Computed values

intermetallic TmRhIn (P6̄2m) / DFT-PBE / ΔEf: -0.7 eV/atom
FeAs2 (Pnnm) / DFT-r2SCAN / ΔEf: -0.1 eV/atom; vs experiment: formation enthalpy = -0.2971 eV/atom (powder, high-temperature calorimetry by Stolyarova)
hafnium fluoride (HfF₃) (P6₃/mcm) / r²SCAN+rVV10 / ΔEf: -3.3 eV/atom
CaB₂O₄ (Pna2₁) / DFT-r2SCAN / ΔEf: -2.9 eV/atom; vs experiment: CaB2O4 (Pbcn): formation enthalpy = -2031 kJ/mol (298 K)
magnesium zirconium germanide (MgZrGe) (I4/mmm) / DFT-PBE / ΔEf: -0.5 eV/atom
sodium erbium telluride (NaErTe₂) (R3̄m) / r²SCAN+rVV10 / ΔEf: -1.6 eV/atom
cesium iron oxide (CsFe₃O₄) (I4₁/amd) / r²SCAN+U / ΔEf: -1.5 eV/atom
WAl₃YGd₂O₁₂ (P1) / r²SCAN+U / ΔEf: -3.3 eV/atom
praseodymium platinum silicide (PrPtSi) (I4₁md) / DFT-PBE / ΔEf: -1.1 eV/atom
Pd₂Cs₂TeSe₄ (Fmmm) / DFT-r2SCAN / ΔEf: -0.7 eV/atom
V₂SbTe (Pmm2) / DFT-PBEsol / ΔEf: -0.1 eV/atom
strontium calcium germanide (SrCaGe) (Pnma) / DFT-r2SCAN / ΔEf: -0.7 eV/atom
NaB5C (P4/mmm) / DFT-r2SCAN / ΔEf: -0.1 eV/atom
Gd3HgB (Pm-3m) / DFT-r2SCAN / ΔEf: -0.2 eV/atom
BF₃ (P2₁2₁2₁) / r²SCAN+D4 / ΔEf: -3.0 eV/atom
lanthanum technetium oxide (La₂TcO₅) (P2₁/m) / DFT-r2SCAN / ΔEf: -2.8 eV/atom